DFT results

formula  symmetry  system  method  remark  result  experimental value
MgZn$_{2}$Te$_{3}$  -  (100) film, approximately 11 Å thick, {110} in cubic notation, with selenium replacing the outermost tellurium  PBEsol  -  ionization energy 5.45 eV  -
CuZn2As2O8  P-1  (001) surface, 18.8 Å film  PBEsol  -  total magnetic moment per atom 0.08 μ_B/atom  -
C40 NbSi$_{2}$  -  (0001) slab, 10.9 Å thick film  PBE  -  density of states within about 0.2 eV of the Fermi energy 0.756 states/eV per atom  -
CoNi2Cu  P4mm  (110) surface, 7.1 Å film  PBE  -  density of states within about 0.2 eV of the Fermi energy 1.403 states/eV per atom; spin polarisation of the electronic states near the Fermi level -73.22 %; maximum atom-resolved spin moment 1.888 Bohr magnetons  -
GaAl$_{4}$PAs$_{4}$  R3m, No. 160  neutral As monovacancy (site 2 of 4), 40-atom supercell  PBE  -  mean outward NN displacement Δr around the defect -0.177 Å; largest displacement magnitude among host-lattice atoms 0.505 Å  -
ordered PtS$_{0.25}$Se$_{1.75}$  Pm, No. 6  -  PBE+D3(BJ)  -  calculated energy band gap 0.00 eV  -
LiSc  P4/nmm, No. 129  (100) slab, 8.0 Å thick film  BLYP  doubtful: it includes the strain energy of another functional's geometry  surface energy σ 0.77 J/m^2  -
Ni$_{2}$CuAl$_{3}$  Cmmm, No. 65  (010) slab, 6.1 Å thick film  PBEsol  -  density of states within about 0.2 eV of the Fermi energy 0.476 states/eV per atom  -
SnGeSSe  P21/m  sheet, 1 layer  LDA  -  ionization energy 5.20 eV  -
WGe$_{2}$  I4/mmm, No. 139  Nb substitutional on W, 1/9 substitution  PBEsol  -  a-axis lattice constant 3.312 Å; c-axis lattice parameter 8.218 Å; mean dopant–neighbour distance over the 10 closest atoms 2.720 Å; relative change in volume per atom 0.605 %  -
ordered SnS$_{1.8}$Se$_{0.2}$  Cm, No. 8  sheet, 1 layer thick  PBE+D3(BJ)  doubtful  ionization energy 6.37 eV  -
Ba$_{2}$Ag$_{2}$PBi  P-6m2, No. 187  (11-20) slab, 7.1 Å thick film  PBEsol  doubtful  density of states within about 0.2 eV of the Fermi energy 0.171 states/eV per atom  -
β-GaS  P6$_{3}$/mmc, No. 194  -  PBE+D3(BJ)  -  formation energy per atom -0.73 eV/atom  formation enthalpy -1.088 eV/atom (298 K)
tetragonal SiS$_{2}$  I-42d, No. 122  -  PBE  doubtful: it includes the strain energy of another functional's geometry  formation energy per atom -0.64 eV/atom  SiS2 (Ibam): formation enthalpy -250.6 kJ/mol (298 K)
θ-Al$_{2}$O$_{3}$  -  N substitutional on O (site 2 of 3), N doping level: 8.33%  PBE+D4  -  net μ$_{spin}$ per cell 1 Bohr magnetons; maximum atom-resolved spin moment 0.881 Bohr magnetons  -
orthorhombic BaBr$_{2}$  -  Se substitutional on Br (3-fold site), 1/16 substitution  r2SCAN  -  a-axis lattice constant 8.340 Å; lattice constant b 4.918 Å; c-axis lattice parameter 10.10 Å; mean dopant–neighbour distance over the 3 closest atoms 3.458 Å; relative change in volume per atom 0.156 %  -